Computed values

KTlAl2H8 (Cmmm) by PET-MAD-S 1.6 (machine-learned potential) -> volume 11 Å³ per atom
ordered GaAs0.25P0.75 (Amm2) by SevenNet-l3i5 (machine-learned potential) -> volume 21 Å³ per atom
HfNbVWO8 (Pmmm) by PET-OMat-S (machine-learned potential) -> volume 12 Å³ per atom
Cr3AgN (P-4m2) by DFT-PBEsol -> volume 12 Å³ per atom
ordered Ga0.75Al0.25As (R3m), +4.5% strain applied along the [1-100] axis by PET-OMat-S (machine-learned potential) -> volume 24 Å³ per atom
Al2NP (P3m1), (0001) in-plane biaxial strain of -0.75% by DFT-PBEsol -> volume 15 Å³ per atom
CdSbSnBr (Pmmn), +0.75% strain applied along the [010] axis by SevenNet-l3i5 (machine-learned potential) -> volume 30 Å³ per atom
GaSnN2 (R-3m), at 7.5 GPa by DFT (r2SCAN) -> volume 11 Å³ per atom
Zr2Ni8AgGa (R3m) by SevenNet-l3i5 (machine-learned potential) -> volume 13 Å³ per atom
TiTaNb2Ru4 (Amm2), at 4 GPa by DFT-PBEsol -> volume 15 Å³ per atom
ordered NbAs0.5P0.5 (Pc), (001) in-plane biaxial strain of -3% by MACE-MPA-0 (machine-learned potential) -> volume 16 Å³ per atom
ordered Y3Al0.5Ga0.5C (Fm-3m) by PET-MAD-S 1.6 (machine-learned potential) -> volume 23 Å³ per atom
MgZn3O4 (P3m1) by AM05 -> volume 12 Å³ per atom
ordered WSe1.5S0.5 (Pm) by GFN1-xTB (tight binding) -> volume 18 Å³ per atom
cubic chromium mononitride, -3% strain applied along the [111] axis by DFT-PBE (remark: not the ground state) -> volume 9 Å³ per atom; vs lab value: unstrained CrN (Fm-3m): volume = 8.92 Å³/atom (diffraction)
ordered Na0.5Li0.5Cl0.5I0.5 (R3m), at 1 gigapascals by DFT-PBE -> volume 24 Å³ per atom